Simulation summary

DFT (r2SCAN) gives LaRhSb in Pnma a ΔEf of -1.10 eV/atom.
r²SCAN+rVV10 predicts that Cs2SrCaCl6 in Fm-3m has a ΔEf of -2.69 eV/atom.
DFT (r2SCAN) gives L12 MgPt₃ a ΔEf of -0.62 eV/atom. Experiment gives it a formation enthalpy of -178 kJ/mol (at 298 K, by solution calorimetry).
DFT (r2SCAN) gives Sr₂ScTaO₆ in P2₁/c a ΔEf of -3.50 eV/atom.
r²SCAN+U predicts that SrYMnFeO6 in Pc has a ΔEf of -2.70 eV/atom.
r²SCAN+rVV10 predicts that spinel mercury chromite has a ΔEf of -1.89 eV/atom.
r²SCAN+rVV10 predicts that KMgN in P4/nmm has a ΔEf of -0.41 eV/atom.
r²SCAN+rVV10 gives Tl₂BiInO₄ in C2/c a ΔEf of -1.25 eV/atom.
r²SCAN+rVV10 predicts that Pb₂CdCl₆ in Pmc2₁ has a ΔEf of -1.39 eV/atom.
DFT (r2SCAN) predicts that Na3MgNi4O8 in P2/m has a ΔEf of -1.55 eV/atom.
r²SCAN+rVV10 predicts that Tl₂LaBr₅ in Pnma has a ΔEf of -1.66 eV/atom.
DFT (r2SCAN) gives Ba3CdIn2O5S2 in I-4m2 a ΔEf of -2.12 eV/atom.
r²SCAN+U gives Cs₂ZnVF₆ in Fm3̄m a ΔEf of -2.90 eV/atom.
DFT (r2SCAN) gives Nb₃Mo₃Re₂ in R32 a ΔEf of -0.14 eV/atom.
DFT (r2SCAN) gives WRe5B2 in Amm2 a ΔEf of -0.23 eV/atom.
r²SCAN+rVV10 predicts that V₉O₈Cl₂ in R3̄m has a ΔEf of -2.15 eV/atom.
r²SCAN+rVV10 gives SrInC₆Se₂ in P3 a ΔEf of -0.55 eV/atom.
DFT-PBE predicts that PaB12 in Fm-3m has a ΔEf of -0.30 eV/atom.
rev-vdW-DF2 gives Ra2Cu3O4Br2 in I4/mmm a ΔEf of -1.48 eV/atom.
r²SCAN+rVV10 predicts that B₆As₃S in P3̄m1 has a ΔEf of -0.13 eV/atom.
DFT (r2SCAN) gives Hf₃(BO₃)₄ in I432 a ΔEf of -2.66 eV/atom.
DFT (r2SCAN) gives MnPoO₃ in Pnma a ΔEf of -1.42 eV/atom.
DFT (r2SCAN) predicts that CaBeSiO4 in I-4 has a ΔEf of -3.09 eV/atom.
DFT (r2SCAN) gives NaVWO₆ in P3̄ a ΔEf of -2.38 eV/atom.
DFT (r2SCAN) gives Ba₄Cu₃WO₁₂ in R3̄m a ΔEf of -2.04 eV/atom.
DFT (r2SCAN) gives rock-salt silver fluoride in Fm3̄m a ΔEf of -1.14 eV/atom. Experimentally, it has a formation enthalpy of -48.5 kcal/mol (NaCl type, 298 K).
r²SCAN+U gives Mn₄O₅(OH)₃ in Pm a ΔEf of -1.69 eV/atom.
r²SCAN+D4 predicts that Y₂ScO₃Cl₃ in Cmme has a ΔEf of -3.40 eV/atom.
DFT (r2SCAN) gives Rb₂NaPbF₆ in Fm3̄m a ΔEf of -2.70 eV/atom.
DFT (r2SCAN) predicts that Mn₃CrS₄ in C2/c has a ΔEf of -1.01 eV/atom.
r²SCAN+U gives monoclinic iron phosphate in P2₁/c a ΔEf of -2.19 eV/atom. In the lab, FePO4 (heterosite, Pnma) shows a formation enthalpy of -299.6 kcal/mol.
DFT (r2SCAN) predicts that Cs₂BrCl in R3̄m has a ΔEf of -2.13 eV/atom.